Calculated properties

formula, space group, case, observed, method, remark, "calculated direct gap Eg,dir [eV]"
HfZrSe4, C2/m, -, -, vdW-DF-cx, -, 0.252
tetragonal ZnCs3Cl5, "I4/mcm, tetragonal", -, -, HSE06@PBE, -, 5.858
orthorhombic NbTaO5, "Pmm2, orthorhombic", "-3% uniaxial strain along [001], other dimensions held", -, PBE, -, 2.437
tetragonal ordered AlP0.6As0.4, "I-4m2, tetragonal", -, -, HSE06+D3(BJ), -, 2.307
orthorhombic TiHfPb2O6, "Pmm2, orthorhombic", -, -, r2SCANh, "doubtful: the k-points may have missed a band edge, or a crossing of bands", 3.524
tetragonal Ge2Si, "I-4m2, tetragonal", +2% biaxial strain in the (001) plane, -, GW (G₀W₀@PBE), -, 0.621
BiLiCl4, -, freestanding sheet, -, HSE06@PBE, -, 4.088
cubic TaNaO3, -, -, TaNaO3 (Pnma): band gap 3.91 eV, HSE06@PBE, -, 4.819
CdSnF4, R-3m, -, -, optB88-vdW, -, 3.276
wurtzite GaP, P63mc, -, "GaP (P63mc): band gap 2.19 eV (nanostructure, film, 10 K, photoluminescence excitation)", HSEsol, -, 2.136
trigonal ordered Cd0.5Zn0.5Se, "P3m1, trigonal", -0.5% biaxial strain in the (0001) plane, "unstrained Cd0.5Zn0.5Se (alloy, F-43m): band gap 2.1 eV (experimental value quoted from Adachi's 2009 compilation)", B3PW91, -, 1.903
hexagonal InS, "P6_3/mmc, hexagonal", started as P63/mmc, "InS (Pnnm): smallest direct gap 2.45 eV (single crystal, 290 K, electroreflectance)", PBEsol, -, 0.670